DFT results

GeS₂ (Fdd2) by DFT-HSE06 -> calculated direct gap Eg,dir 3.717 eV
Li₂LaYSe₄ (P2/m) by PET-MAD-S 1.6 (machine-learned potential) -> E_f -2.0 eV/atom
TaZnAl₂ (P4/mmm) by DFT-PBEsol -> lowest zone-center optical phonon frequency (negative if imaginary) 138.0 cm^-1, basal-plane ρe-ph at 300 K 13.54 μΩ-cm, c-axis ρe-ph at 300 K 12.44 μΩ-cm, dimensionless electron–phonon coupling λel-ph 0.407, electronic mean free path ℓ at 300 K 8.558 nm
BaSrInAsO₆ (F4̄3m) by DFT-PBEsol (remark: without LO-TO splitting) -> highest optical phonon frequency at Γ 750 cm^-1
TiPt₂Cu (I4/mmm) by LDA (VWN) -> calculated bandgap 0.0 eV
SbGaPAs (R3m) by WC -> electronic density of states near the Fermi level (within about 0.2 eV) 0.104 states/eV per atom
HfGeO₄ (Cmmm), under biaxial strain of +1% in the (001) plane by vdW-DF-cx -> cell volume per atom 11 Å3/atom [experiment: unstrained HfGeO4 (I41/a): volume 10.34 Å³/atom (diffraction)]
Co₃Ni (Pm3̄m), 4.5 GPa by PET-OMat-S (machine-learned potential) -> cell volume per atom 11 Å3/atom
Hf₅Al (Cmmm) by DFT-PBEsol -> lowest zone-center optical phonon frequency (negative if imaginary) 79.48 cm^-1
Mg₂ZnO₃ (Immm), uniaxial [001] strain of +1.6% by DFT-HSE06 -> calculated direct gap Eg,dir 5.184 eV
Ba₂HoSbO₆ (Fm3̄m), under biaxial strain of -1.5% in the (001) plane by DFT-r2SCAN (remark: not the ground state) -> cell volume per atom 15 Å3/atom
MgGa₂Te₄ (P4̄2m) by DFT-PBEsol -> E_f -0.4 eV/atom
SrCaNI (P3̄m1), under biaxial strain of -0.5% in the (0001) plane by DFT-HSE06 -> calculated direct gap Eg,dir 3.122 eV
ordered HgS₀.₅Se₀.₂₅Te₀.₂₅ (I4̄2m) by DFT (LDA) -> E_f -0.2 eV/atom
ScZnAlO₄ (R3m), uniaxial [0001] strain of -1.2% by mBJ -> calculated direct gap Eg,dir 4.946 eV
InAl2N3 (Imm2), +0.5% biaxial strain in the (010) plane by DFT-r2SCAN -> a-axis lattice constant 3.227 Å, cell parameter along the b axis 9.690 Å, unit cell dimension c 4.601 Å, density 4.865 g/cc, mean distance to the closest neighbouring atom 1.929 Å, shortest center-to-vertex distance in the In coordination polyhedron 2.141 Å
BaZn₂Si₂ (P3̄m1) by HISS+SOC -> electronic density of states near the Fermi level (within about 0.2 eV) 0.494 states/eV per atom
ordered BeS₀.₅Se₀.₅ (P4̄m2), 1.5 GPa by DD-r2SCANH -> calculated bandgap 3.9 eV
Sr₂NbO₄ (I4/mmm) by DFT-PBEsol (remark: without LO-TO splitting) -> highest optical phonon frequency at Γ 636 cm^-1
NaSrAs (F4̄3m) by DFT-PBEsol -> ν (Hill average) 0.266, longitudinal wave speed cL in a polycrystal 4.032 km s⁻¹, polycrystalline transverse sound velocity 2.277 km s⁻¹, elastic Debye temperature θD 241.6 K
RbKCd2As2 (C2/m) by optB88-vdW -> calculated bandgap 0.0 eV
MoIr2 (Cmcm) by SCAN (remark: doubtful: it includes the strain energy of another functional's geometry) -> E_f -0.4 eV/atom
BaAs₂O₄ (R3̄m) by SevenNet-0+D3(BJ) (machine-learned potential) -> cell volume per atom 17 Å3/atom
AuAlS₂ (R3̄m) by mTASK -> harmonic average of the effective mass of holes over crystal directions 0.630 m₀
InAl4As4Sb (R3m) by DFT-PBEsol -> bulk modulus K 64 GPa
Sr₂AgP (R3̄m) by DFT-PBEsol -> cell volume per atom 32 Å3/atom
Ag₃Si (P6₃/mmc) by DFT-PBEsol -> electronic density of states near the Fermi level (within about 0.2 eV) 0.276 states/eV per atom
ordered AlP₀.₁₂₅As₀.₈₇₅ (R3m) by DFT-PBEsol -> calculated direct gap Eg,dir 1.940 eV
γ-Si3N4 (Fd-3m), +3% biaxial strain in the (111) plane by DFT-r2SCAN (remark: without LO-TO splitting) -> highest optical phonon frequency at Γ 918 cm^-1 [experiment: unstrained Si3N4 (beta, P63/m): highest zone-centre phonon 1045 cm⁻¹ (ceramic, 300 K, micro-Raman)]
Ca₂HgNP (P4/mmm) by DFT-PBEsol -> elastic stiffness coefficient c33 155.8 GPa, elastic stiffness coefficient c44 38.23 GPa, ν (Hill average) 0.254, longitudinal wave speed cL in a polycrystal 4.865 km s⁻¹, polycrystalline transverse sound velocity 2.792 km s⁻¹, elastic Debye temperature θD 344.0 K
Ba₂Lu₂O₅ (P4/mmm), biaxially strained by +3% in the (001) plane, cell otherwise fixed by r2SCAN+D4 (remark: without LO-TO splitting) -> highest optical phonon frequency at Γ 721 cm^-1
fluorite CaF₂ by PET-OMAD-S (machine-learned potential) -> average lattice thermal conductivity at 300 K 8.868 W m-1 K-1, average lattice thermal conductivity of the isotopically pure crystal at 300 K 8.912 W m-1 K-1 [experiment: thermal conductivity 10 W/(m K) (fluorite, 273 K)]